First-principles data

## scandium indium yttrium nitride (Sc₄InYN₆) (C2/m, no. 12)
DFT-r2SCAN results
theoretical density: 5.325 g/cm³
mean nearest-neighbour distance: 2.237 Å
lattice constant a: 5.616 Å
b: 9.806 Å
c: 5.612 Å
lattice parameter β (conventional cell): 109.3 degrees

## B₂NP (P3m1, no. 156), biaxially strained by +3% in the (101̄0) plane, cell otherwise fixed
DFT-PBEsol results
remark: without LO-TO splitting
top zone-centre optical mode: 893 cm⁻¹

## lithium rhodium germanide (LiRh₂Ge) (Fm3̄m, no. 225)
PET-OMat-S (machine-learned potential) results
average volume per atom: 13 Å^3/atom

## GaB₂N₂P (I4̄m2, no. 119), biaxially strained by -1.5% in the (110) plane, cell otherwise fixed
DFT-HSE06 results
theoretical E_gap: 1.8 eV

## HfNF (R3̄m, no. 166)
DFT-PBEsol results
θD^el: 378.1 K

## As₂S₃ (Pnma, no. 62), constrained to the Sb₂S₃ lattice
rVV10 results
remark: without LO-TO splitting
top zone-centre optical mode: 359 cm⁻¹

## Zr-Au compound Zr₃Au (P4/mmm, no. 123)
DFT-r2SCAN results
bulk modulus B: 114 GPa

## potassium cadmium hydride (K₃CdH₅) (I4/mcm, no. 140)
DFT-PBEsol results
theoretical direct gap Eg,dir: 3.408 eV

## ordered Ba₀.₅Sr₁.₅MgSb₀.₅As₁.₅ (Cm, no. 8)
DFT-PBEsol results
remark: doubtful
relative permittivity εr (electronic contribution, averaged over directions): 9.576
direction-averaged n(0): 3.095

## In2Al2AsSb3 (P-4m2)
DFT-HSE06 results
lowest zone-center optical phonon frequency (negative if imaginary): 48.66 cm⁻¹

## GaAlSSe₂ (Cc, no. 9)
OFR2 results
average volume per atom: 23 Å^3/atom

## scandium copper rhodium silicide (ScCuRhSi₂) (I4̄m2, no. 119)
r²SCAN-L results
average volume per atom: 15 Å^3/atom

## NaAlPo₂ (I4/mcm, no. 140)
vdW-DF-C09 results
me*: 0.23 mₑ

## Sn3InO (Pm-3m), +1% biaxial strain in the (001) plane
GAM results
average volume per atom: 25 Å^3/atom

## RaSrSeTe (R3m)
DFT-HSE06 results
E_f: -2.0 eV per atom

## tin lead silicide (Sn₂Pb₅Si) (R3m, no. 160)
DFT-HSE06 results
density of states within about 0.4 eV of the Fermi energy: 0.176 states/eV per atom

## niobium boride (Nb₃B₄) (Immm, no. 71), (100) in-plane biaxial strain of -1.6%
DFT-r2SCAN results
lattice constant a: 3.171 Å
b: 3.250 Å
c: 13.87 Å
theoretical density: 7.482 g/cm³
mean nearest-neighbour distance: 2.052 Å
minimum distance from Nb to its nearest neighbors: 2.338 Å
experimental value: Nb3B4 (Immm): a = 3.137, b = 3.305, c = 14.82 Å (diffraction, on the paper's own axes); unstrained Nb3B4 (orthorhombic, Immm): density = 7.28 g/cm³ (theoretical density from lattice)

## Cs3KAu2AsP (Pm), +2% biaxial strain in the (001) plane
DFT-PBEsol results
remark: doubtful
εs: 16

## omega-Ta (P6/mmm, no. 191)
DFT-PBEsol results
density of states within about 0.2 eV of the Fermi energy: 1.025 states/eV per atom
average Fermi velocity: 4.671 10⁵ m/s

## Ra2ZnF6 (P-3m1), on the lattice of Ba2ZnF6
DFT-PBEsol results
εs: 11

## HfPt2Zn (P4/mmm)
DFT-PBEsol results
remark: without LO-TO splitting
top zone-centre optical mode: 188 cm⁻¹

## ordered Zr₀.₇₅Ti₀.₂₅O₂ (P4̄3m, no. 215)
AM05 results
theoretical E_gap: 3.4 eV

## aluminum nickel fluoride (AlNiF₆) (R3̄, no. 148)
rMS-RPBEl results
density of states within about 0.2 eV of the Fermi energy: 0.654 states/eV per atom
spin polarization near the Fermi level: 100 %
maximum site-projected spin moment: 0.960 μ_B

## ordered Si₂.₅Ge₁.₅C (R3m, no. 160), 4 GPa
optPBE-vdW results
average volume per atom: 16 Å^3/atom